[MS0] 2H-AgAlO2, biaxially strained by +2.4% in the (11-20) plane: volume = 11 Å³ per atom [expt.: unstrained AgAlO2 (P63/mmc): volume = 11.09 Å³/atom (diffraction)]